{"formula": "Li2RhGa", "sg": "F-43m", "case": "(001) in-plane biaxial strain of -1.2%", "xc": "rev-vdW-DF2", "volume [Å³ per atom]": 13.3, "observed": "unstrained Li2RhGa (F-43m): volume 13.72 Å³/atom (diffraction)"}
{"formula": "Ag3InSn2", "sg": "P6/mmm", "xc": "DFT (LDA)", "density of states within about 0.2 eV of the Fermi level [states/eV per atom]": 0.350}